Calculated properties

compound  space group  system  theory  remark  result  experiment
tetrataenite (NiFe)  -  [001] axis strained uniaxially by +1.5%  LDA  -  mean density of states in a window of roughly ±0.2 eV centred on E<sub>F</sub> 0.606 states/eV per atom; Fermi-surface average of v<sub>F</sub> 4.834 10⁵ m/s; spin polarization near the Fermi level -37.20 %; largest single-site spin moment (m<sub>max</sub>) 2.660 Bohr magnetons; strain-induced change in total energy 1.985 meV atom⁻¹; σ (uniaxial, tension positive) 3.486 GPa  unstrained Fe0.5Ni0.5 (alloy, Fm-3m): ordered moment 2.6 μB (for Fe, neutron diffraction and magnetometry)
InAl<sub>2</sub>N<sub>3</sub>  P3m1, no. 156  -  GW (G0W0 from PBE)  -  calculated energy gap 2.1 eV  -
ZrPtS<sub>2</sub>Se<sub>2</sub>  -  two-dimensional crystal, under an in-plane biaxial strain of +1.6%  r2SCAN  doubtful  ionization potential (IP) 6.3 eV  -
TiS2  -  sheet  PET-OMat-S (machine-learned potential)  without LO-TO splitting  highest optical phonon frequency at Γ 371 1/cm  -
KAlF<sub>4</sub>  I-4m2, no. 119  -  LDA  without LO-TO splitting  highest optical phonon frequency at Γ 772 1/cm  -
cubic perovskite BaTiO<sub>3</sub>  -  -  PBE  -  relative energy E<sub>rel</sub> (reference: P4mm structure) 10.11 meV atom⁻¹  -
B2 TiPt  -  -  PBE  -  mean density of states in a window of roughly ±0.2 eV centred on E<sub>F</sub> 1.450 states/eV per atom; Fermi-surface average of v<sub>F</sub> 3.825 10⁵ m/s  -
ordered Ga<sub>0.5</sub>Al<sub>0.5</sub>As<sub>0.5</sub>Sb<sub>0.5</sub>  Pmm2, no. 25  [100] axis strained uniaxially by -2.25%  PBE  doubtful: the gap is so narrow that the bands may be crossed or inverted  calculated minimum direct band gap 0.239 eV  -
Cs<sub>3</sub>CoF<sub>6</sub>  Fm-3m, no. 225  -  r2SCAN+rVV10  not the ground state  calculated energy gap 0.0 eV  -
Pb2FeSe2Te  P3m1  -  r2SCAN  -  magnetic moment per atom 0.7 μB/atom  -
TaVC<sub>2</sub>  P6<sub>3</sub>mc, no. 186  at p = 5 GPa  PBEsol  -  volume 12 Å³/atom  -
zinc-blende InAs  -  +2.4% isotropic strain within the (111) plane  PBEsol+D3(BJ)  without LO-TO splitting  highest optical phonon frequency at Γ 218 1/cm  unstrained InAs (F-43m): highest zone-centre phonon 215 cm⁻¹ (polycrystal, far-infrared reflectivity)